Computed values

## antifluorite Na2Te, +1.6% uniaxial strain along [110]
PBE results
theoretical band gap: 1.82 eV

## LaGe2 (space group I4/mmm)
r2SCAN results
density of states within about 0.2 eV of the Fermi energy: 0.401 states/eV per atom
average electron speed at the Fermi level: 7.319 10⁵ m/s

## HfZrCN (space group P3m1), on the lattice of HfNbCN
PBE results
density of states within about 0.2 eV of the Fermi energy: 0.291 states/eV per atom
average electron speed at the Fermi level: 5.442 10⁵ m/s

## TiSiO4 (space group F-43m)
LAK results
remark: without LO-TO splitting
maximum zone-center phonon frequency (no LO-TO splitting): 1099 cm^-1

## LuYO3 (space group P3m1)
PBE results
theoretical lowest direct bandgap: 4.098 eV

## ScBr3 (space group Pm-3m)
r2SCAN results
V/N: 36.8 Å^3/atom

## cristobalite-type BAsO4, at 3 GPa
PBE results
theoretical lowest direct bandgap: 4.772 eV

## hcp Ag, started as hcp
EAM (force field) results
V/N: 17.1 Å^3/atom
experiment: volume 17.81 Å³/atom (diffraction)

## rutile SnO2 (space group P4_2/mnm), at 8 GPa
LDA results
hole effective mass m_h* harmonically averaged over directions: 1.345 m₀

## Hf2CuAl (space group Fm-3m)
PET-MAD-S 1.6 (machine-learned potential) results
bulk modulus: 118 GPa

## B2NP (space group P-4m2), -0.5% biaxial strain in the (001) plane
PBEsol results
theoretical lowest direct bandgap: 1.053 eV

## antifluorite K2Te
PBEsol results
unit-cell edge length a: 8.100 Å
calculated density: 2.572 g cm⁻³
average nearest-neighbor distance: 3.507 Å
experiment: a = 8.15 Å (fluorite, X-ray diffraction), density 2.51 g/cm³ (fluorite, X-ray)